[PBEsol] zincblende GaP, under 1 GPa (remark: without LO-TO splitting): top optical phonon = 362 cm-1; vs measured: GaP (zinc blende, F-43m) at ambient pressure: highest zone-centre phonon = 367.3 cm⁻¹ (300 K, Raman scattering)
[PBEsol] YGaN2 (space group P-4m2), at 5 GPa: volume = 14.0 Å³/atom